| crystal | space group | system | method | volume per atom [Å³ per atom] | measured |
|---|---|---|---|---|---|
| Co7NiSi8 | R3 | -0.75% biaxial strain in the (0001) plane | PET-OMat-S (machine-learned potential) | 10.8 | - |
| YSc2In2N5 | Cm, #8 | - | MACE-MPA-0 (machine-learned potential) | 12.8 | - |
| Zn4SSeTe2 | P3m1, #156 | - | Stillinger-Weber (force field) | 24.9 | - |
| NbMo | Pm-3m, #221 | - | PBE+D2 | 16.8 | - |
| HfSiO4 | Cmmm, #65 | -2% biaxial strain in the (001) plane | DFT-PBE | 10.1 | unstrained HfSiO4 (I41/amd): volume = 10.73 Å³/atom (diffraction) |
| BaAgBi | P63/mmc | - | optB86b-vdW | 32.6 | volume = 32.39 Å³/atom (diffraction) |
| Ba2ZrSnO6 | P4/mmm, #123 | at 8 GPa | DFT (LDA) | 13.4 | - |
| Ti5NbN6 | C2/m, #12 | -1.5% biaxial strain in the (001) plane | DFT-PBEsol | 9.3 | - |
| TiSi | Cmmm, #65 | -2% uniaxial strain along [001] | DFT (LDA) | 13.7 | - |
| chalcopyrite ZnSiP2 | I-42d | - | CHGNet 0.3.0 (machine-learned potential) | 19.3 | - |
| MoSSe | P-6m2, #187 | - | PBE+D3(BJ) | 18.4 | - |
| LiBaF3 | Pm-3m | - | DFT-PBEsol | 12.4 | - |